hybrid DFT (HSE06) run on manganese(II) perrhenate [P-3m1, #164], (0001)-plane biaxial strain: +0.5% (remark: not the ground state) finished: maximum atom-resolved spin moment = 4.365 μ_B
r²SCAN+D3(BJ) run on C14H14N4O6 [P-1, #2] (remark: without LO-TO splitting) finished: highest optical phonon frequency at Γ = 3455 cm-1
DFT-PBEsol run on BaCdSn2O6 [R32] finished: electron band mass = 0.18 m₀
DFT-PBEsol run on Rb2LiGaF6 [Fm-3m, #225] finished: mass density = 4.437 g/cc, mean distance to the closest neighbouring atom = 2.136 Å, a = 8.150 Å, average of the 12 shortest interatomic distances from the Rb site = 2.884 Å; vs measured: a = 8.208 Å (powder, X-ray diffraction)
DFT-PBEsol run on Na6CdSn2 [C2/m], -1% biaxial strain in the (100) plane finished: DOS within ~0.2 eV of E_F = 0.157 states/eV per atom, strain energy per atom = 0.971 meV/atom, average of the two in-plane principal stresses (tension taken as positive) = -0.387 GPa
DFT (r2SCAN) run on KSmO2 [R-3m, #166], +0.75% uniaxial strain parallel to [11-20] finished: net magnetic moment μ = 1.25 μ_B/atom
PET-MAD-S 1.6+D3(BJ) (machine-learned potential) run on Cs3KAg2P2 [Pm, #6] (remark: without LO-TO splitting) finished: highest optical phonon frequency at Γ = 296 cm-1
DFT-PBEsol run on Nb2WSi3C6 [P3m1, #156] finished: volume = 11.9 Å^3/atom
DFT (r2SCAN) run on Fe7Ru [Fm-3m] finished: mass density = 8.123 g/cc, mean distance to the closest neighbouring atom = 2.610 Å, a = 7.382 Å, average of the 12 shortest interatomic distances from the Ru site = 2.610 Å
PET-OMAD-S (machine-learned potential) run on Lu4SnTe4 [C2/m, #12] (remark: without LO-TO splitting) finished: highest optical phonon frequency at Γ = 149 cm-1
TM run on ZrTiIr6 [Fm-3m, #225], +0.8% uniaxial strain parallel to [001] finished: volume = 14.8 Å^3/atom
r²SCAN+D3(BJ) run on PdO2F5 [P1, #1], P = 0.5 GPa finished: reflectance at 589 nm = 13.61 %, RI at 193 nm = 0.360, k at 193 nm = 1.652
RPA@PBEsol run on MnFeRhGe [F-43m, #216] (remark: doubtful: it includes the strain energy of another functional's geometry) finished: formation energy = -0.27 eV per atom
PET-OMat-S (machine-learned potential) run on MoCrIr6 [P4/mmm, #123], -3% uniaxial strain parallel to [100] finished: volume = 14.1 Å^3/atom
DFT (r2SCAN) run on Zr2Ti2CN3 [R3m, #160] finished: DOS within ~0.2 eV of E_F = 0.344 states/eV per atom
EAM (force field) run on Fe4PtPd [F-43m, #216] (remark: without LO-TO splitting) finished: highest optical phonon frequency at Γ = 483 cm-1
MGGAC run on Sr4Hf3O10 [I4/mmm, #139] finished: calculated E_g^dir = 4.722 eV
DFT (r2SCAN) run on Ti2Si3C5 [I-4m2, #119] finished: formation energy = -0.28 eV per atom
AM05 run on Ta4Cr3C7 [R3], spins 120° order finished: DOS within ~0.4 eV of E_F = 0.458 states/eV per atom, maximum atom-resolved spin moment = 0.002 μ_B
BEEF-vdW run on V2Pd [Cmmm, #65] finished: DOS within ~0.4 eV of E_F = 1.278 states/eV per atom, energy relative to the ordered Fmmm structure = 87.85 meV/atom
r²SCAN+D3(BJ) run on NbPt4Se8Te2 [P3m1, #156] (remark: without LO-TO splitting) finished: highest optical phonon frequency at Γ = 260 cm-1
hybrid DFT (HSE06) run on Pt2PbGe2 [P63/mmc, #194] finished: lowest Γ-point phonon frequency excluding acoustic modes (imaginary reported as negative) = 33.72 cm-1
rev-vdW-DF2 run on Sn3O4 [P21/c] finished: volume = 16.8 Å^3/atom
GFN1-xTB (tight binding) run on InGa2AlP4 [I-4, #82] finished: volume = 22.8 Å^3/atom